Simulation summary

1. simple cubic Sb: PET-OMat-S (machine-learned potential) atomic volume 29.7 Å3/atom; vs expt.: volume 31.55 Å³/atom (diffraction)
2. MnCoNi2 in F-43m, No. 216: AM05 mean density of states in a window of roughly ±0.2 eV centred on E_F 1.607 states/eV per atom, average electron speed at the Fermi level 1.368 10⁵ m/s, electron spin polarization in an energy window around E_F -43.01 %, maximum local spin moment 2.918 Bohr magnetons
3. Pb2HfTiO6 in Pmm2, No. 25: TPSS (remark: doubtful: it includes the strain energy of another functional's geometry) E_form -2.50 eV/atom
4. SrCo2Ti2O8 in R-3: PBE+U a-axis lattice constant 4.928 angstrom, lattice parameter c 23.05 angstrom
5. ZnGeN2 in R3m, No. 160: GGA-PBEsol calculated density 5.980 g/cm³, average distance from each atom to its closest neighbor 1.873 angstrom, a-axis lattice constant 3.183 angstrom, lattice parameter c 15.76 angstrom, average nearest-neighbor distance at the 4-coordinate Zn site 1.989 angstrom
6. Ga2AlBAs4 in P3m1, No. 156: r2SCAN+D3(BJ) calculated energy band gap 0.24 eV
7. Mg3Zn2O5 in R-3m, No. 166: LDA directionally averaged hole effective mass (harmonic mean) 1.165 m0
8. LiFeH4 in Cmmm: GGA-PBEsol net magnetic moment μ 0.28 μB/atom
9. SnSi3 in P3m1, No. 156, with the lattice vectors of GeSi3: r²SCAN average distance from each atom to its closest neighbor 2.344 angstrom, average nearest-neighbor distance at the 4-coordinate Sn site 2.448 angstrom
10. SnGeO4 in P2/c: r²SCAN shortest O nearest-neighbour distance 1.855 angstrom, d_max from O to its first coordination shell 2.129 angstrom
11. B2 NiTi in Pm-3m: GGA-PBEsol mean density of states in a window of roughly ±0.2 eV centred on E_F 1.379 states/eV per atom, average electron speed at the Fermi level 3.458 10⁵ m/s, G_VRH 30.10 GPa, E_VRH 85.39 GPa, elastic tensor component C11 191.3 GPa, elastic tensor component C12 165.5 GPa; vs expt.: Young's modulus 83 GPa (austenite), C11 180 GPa (B2), C12 150 GPa (B2); NiTi (phase not stated): shear modulus 27 GPa (parent (austenite) phase)
12. AgCuAl in C2/m, No. 12, +3% (001) biaxial strain, out-of-plane dimension fixed: r²SCAN average distance from each atom to its closest neighbor 2.674 angstrom, shortest Al nearest-neighbour distance 2.650 angstrom, d_max from Al to its first coordination shell 3.031 angstrom
13. CsLuTi2O6 in Amm2, No. 38, 1.5 GPa: AM05 m_e* 1.66 m0
14. NbMoSSe3 in P3m1, No. 156: PBE+D3(BJ) E_form -0.82 eV/atom
15. PbMnS3 in P63mc: LDA maximum local spin moment 2.603 Bohr magnetons
16. MnFe2Pt in Pmm2, No. 25: GGA-PBE E_form -0.05 eV/atom
17. Hg in R-3m, No. 166: PET-MAD-S 1.6 (machine-learned potential) G_VRH 3.50 GPa, E_VRH 10.03 GPa, elastic tensor component C11 33.20 GPa, elastic tensor component C12 27.19 GPa, elastic tensor component C13 22.65 GPa, elastic tensor component C33 23.60 GPa; vs expt.: Hg (solid, R-3m): Young's modulus 27.4 GPa (83 K)
18. Pb3HfZr2S9 in P3m1, No. 156: MACE-MPA-0 (machine-learned potential) atomic volume 26.1 Å3/atom
19. HgTaO3 in Pm-3m: WC mean density of states in a window of roughly ±0.2 eV centred on E_F 0.306 states/eV per atom
20. Ba3ZrHf2O9 in P4/mmm, No. 123: GGA-PBE calculated direct gap E_g,dir 3.658 eV
21. KBiCl4, freestanding sheet: PW91 calculated energy band gap 2.68 eV
22. BaSnHfTiO6 in F-43m, No. 216: LAK calculated direct gap E_g,dir 3.116 eV
23. VTaC2 in P-6m2, No. 187: LDA calculated energy band gap 0.00 eV
24. InGaAlSb3 in P3m1, No. 156: PBEsol+D3(BJ) calculated energy band gap 0.00 eV
25. Tl2Cr3TaO8 in R-3m, No. 166: PBE+U maximum local spin moment 3.120 Bohr magnetons
26. VZn3 in Pm-3m, No. 221: r²SCAN mean density of states in a window of roughly ±0.2 eV centred on E_F 0.464 states/eV per atom, average electron speed at the Fermi level 3.842 10⁵ m/s
27. Ge3Si11 in R3m, No. 160: Tersoff (force field) bulk modulus B 93 GPa
28. IrRhCo2 in R-3m, No. 166: MACE-MPA-0 (machine-learned potential) atomic volume 13.0 Å3/atom
29. NaBiSeTe in P3m1, No. 156: GGA-PBEsol atomic volume 35.3 Å3/atom
30. MnPtTe2 in Pmma, No. 51, -1% uniaxial deformation along [100]: PET-OMat-S (machine-learned potential) ΔE vs. the undeformed cell 0.694 meV/atom, uniaxial normal stress (compression negative) -1.002 GPa
31. La9Mn8Fe2As10 in Immm, No. 71: GGA-PBE atomic volume 20.5 Å3/atom
32. RuCo3NiSi10 in Cm, +2% uniaxial strain along [010]: r²SCAN mean density of states in a window of roughly ±0.4 eV centred on E_F 0.333 states/eV per atom, ΔE vs. the undeformed cell 2.790 meV/atom, uniaxial normal stress (compression negative) 3.537 GPa